zinc-blende ZnS in F-43m, No. 216, +1% uniaxial strain along [110], other dimensions held by r2SCAN+D3(BJ) -> strain energy per atom 0.563 meV per atom, uniaxial tensile stress (negative in compression) 1.397 GPa
orthorhombic NiPtFeMn in Pmmm, No. 47, -3% uniaxial strain along [001] by DFT-PBEsol -> longest Pt–X distance (X = first-shell neighbor) 2.612 Å, average transverse strain 1.230 %
rhombohedral Fe3GaO6 in R3, No. 146 by PET-OMat-S (machine-learned potential) -> arithmetic mean of the Voigt and Reuss shear moduli 83.44 GPa, modulus of elasticity (Hill average) 217.9 GPa, single-crystal elastic constant C11 321.2 GPa, single-crystal elastic constant C12 147.9 GPa, single-crystal elastic constant C13 117.9 GPa, single-crystal elastic constant C33 279.4 GPa
tetragonal SnInAu6 in P4/mmm, No. 123 by DFT (LDA) (remark: doubtful: it includes the strain energy of another functional's geometry) -> ΔEf -0.05 eV per atom
monoclinic lithium carbonate, -2.25% biaxial strain in the (100) plane by DFT-PBEsol -> calculated band gap 5.02 eV [measured: unstrained Li2CO3 (C2/c): optical gap = 7.5 eV (roughly, between 7.1 and 7.6 eV by the onset's assumed shape, at 295 K, by reflection electron energy loss spectroscopy)]
rhombohedral Cs6OCl4 in R-3c, No. 167, +2% uniaxial strain along [0001], other dimensions held by DFT (LDA) -> calculated minimum direct energy gap 2.078 eV
tetragonal ordered Ge0.75Sn0.25 in P-4m2, No. 115, -2% biaxial strain in the (100) plane by DFT (LDA) -> mean density of states in a window of roughly ±0.2 eV centred on EF 0.055 states/eV per atom, strain energy per atom 8.296 meV per atom, average in-plane stress (tensile positive) -2.707 GPa
Ta2AlCN2 in Pm by DFT-PBEsol -> atomic volume 11.0 Å3/atom